First-principles data

- Al<sub>4</sub>PAs<sub>2</sub>Sb (Pmm2, no. 25), lattice fixed to that of Ga<sub>4</sub>PAs<sub>2</sub>Sb: DFT-PBEsol lowest optical phonon at the zone centre (negative if imaginary) 62.33 cm⁻¹
- Hf4Co7Ge6 (Im-3m): TPSS volume 13.8 Å³ per atom
- AgCuIn<sub>2</sub> intermetallic (Pmm2, no. 25): PET-MAD-S 1.6 (machine-learned potential) volume 19.1 Å³ per atom
- KNaGeF<sub>6</sub> (F-43m, no. 216), (001) biaxial strain, ε = -1.5%: DFT-PBE density 2.958 g/cm³, mean distance to the nearest neighbour 1.998 Å, shortest distance from Na to its first shell of neighbours 2.253 Å, longest distance from Na to its first shell of neighbours 2.349 Å, strain normal to the (001) plane 0.969 %
- Na3MnCPO7 (P21/m), +1.6% uniaxial strain along [010]: DFT-PBEsol lattice constant a 5.133 Å, lattice constant b 6.845 Å, lattice constant c 8.939 Å, density 2.949 g/cm³, mean distance to the nearest neighbour 1.696 Å, shortest distance from Mn to its first shell of neighbours 2.063 Å [measured: Na3MnCPO7 (P21/m): a = 8.99, b = 6.74, c = 5.16 Å (synchrotron powder XRD, on the paper's own axes); unstrained Na3MnCPO7 (sidorenkite, P21/m): density = 2.98 g/cm³ (X-ray cell)]
- Hf<sub>5</sub>InN<sub>6</sub> (hafnium indium nitride) (C2/m, no. 12): DFT-PBE density of states within about 0.4 eV of the Fermi level 0.252 states/eV per atom
- Zr<sub>3</sub>SiO<sub>8</sub> (Amm2, no. 38), lattice fixed to that of Zr<sub>3</sub>TiO<sub>8</sub>: SCAN calculated band gap 3.69 eV
- manganese metagermanate ilmenite, -2% [0001] uniaxial strain: DFT-PBEsol volume 10.4 Å³ per atom [measured: unstrained MnGeO3 (Pbca): volume = 12.20 Å³/atom (diffraction)]
- HfNiGe<sub>2</sub>Si<sub>2</sub> (F222, no. 22): DFT-PBE volume 15.7 Å³ per atom
- Ni3Cd3Te4 (Pm), -1.6% biaxial strain in the (010) plane: DFT-PBE density of states within about 0.2 eV of the Fermi level 0.497 states/eV per atom
- BaCaTi<sub>2</sub>O<sub>6</sub> (barium calcium titanium oxide) (Amm2, no. 38), (001) biaxial strain, ε = -0.5%: DFT (r2SCAN) mean electron effective mass 0.71 electron masses
- Cu<sub>2</sub>ZnSnS<sub>4</sub> (CZTS) (I-4, no. 82), -3% [001] uniaxial strain: PET-OMat-S (machine-learned potential) energy relative to the unstrained cell 2.529 meV/atom, uniaxial stress, positive in tension -1.282 GPa
- Ba2SnTiO6 (Fm-3m): revPBE calculated smallest direct gap 2.720 eV
- Hf<sub>3</sub>TaTi<sub>2</sub>N<sub>6</sub> (hafnium tantalum titanium nitride) (C2/m, no. 12), ε<sub>biax</sub> = -4.5% in the (001) plane, all other strains zero: revTPSS density of states within about 0.4 eV of the Fermi level 0.357 states/eV per atom
- Mo<sub>3</sub>SnS<sub>8</sub> (molybdenum tin sulfide), ultrathin sheet: DFT (LDA) (remark: doubtful) work function 6.04 eV
- ordered In<sub>0.5</sub>Ga<sub>0.5</sub>S (P-3m1, no. 164), (0001) biaxial strain, ε = -1.5%: PBE+D3(BJ) lattice constant a 3.667 Å, lattice constant c 16.01 Å, density 4.429 g/cm³, mean distance to the nearest neighbour 2.427 Å, shortest distance from Ga to its first shell of neighbours 2.367 Å, longest distance from Ga to its first shell of neighbours 2.623 Å
- GaAlNP (P3m1): DFT-PBEsol elastic constant C44 48.25 GPa, Poisson's ratio (Hill average) 0.305, Vickers hardness (empirical estimate) 7.428 GPa, longitudinal speed of sound in a polycrystal 6.781 km/s, transverse speed of sound in a polycrystal 3.593 km/s, elastic Debye temperature 480.1 K
- HfTi3O8 (Cmmm), -1% uniaxial strain along [100]: DFT-PBE calculated band gap 1.93 eV
- Hf<sub>3</sub>VO<sub>8</sub> (hafnium vanadium oxide) (Pmmm, no. 47): MACE-MPA-0 (machine-learned potential) volume 10.5 Å³ per atom
- Ba<sub>2</sub>FeTaO<sub>6</sub> (barium iron tantalate) (P4/mmm, no. 123), +1.5% [001]/[110] shear strain: LDA+U net magnetic moment 0.49 μB per atom
- TaW<sub>6</sub>Mo intermetallic (P2/m, no. 10), (001) biaxial strain, ε = +1%: DFT-PBEsol volume 16.0 Å³ per atom
- Cd4SSeTe2 (Pm), +3% biaxial strain in the (001) plane, other dimensions held: PET-OMat-S (machine-learned potential) lowest optical phonon at the zone centre (negative if imaginary) 30.55 cm⁻¹
- YSc<sub>2</sub>N<sub>3</sub> (yttrium scandium nitride) (C2/m, no. 12), (100) biaxial strain, ε = +1%: PET-OMat-S (machine-learned potential) energy relative to the unstrained cell 3.092 meV/atom, mean in-plane stress, positive in tension 3.917 GPa
- Ag<sub>2</sub>Au<sub>2</sub>TeSe (Amm2, no. 38): SevenNet-0 (machine-learned potential) shear modulus (Hill average) 6.01 GPa, Young's modulus (Hill average) 16.83 GPa